trirutile nickel tantalate, ferromagnetic (001) planes stacked antiferromagnetically
functional: DFT-LDA
a: 4.682 Å
unit-cell parameter c: 8.952 Å
crystal density: 8.742 g/cm^3
average nearest-neighbor distance ⟨dNN⟩: 1.975 Å
lab value: NiTa2O6 (tri-rutile, P42/mnm): a = 4.722, c = 9.15 Å (powder, diffraction)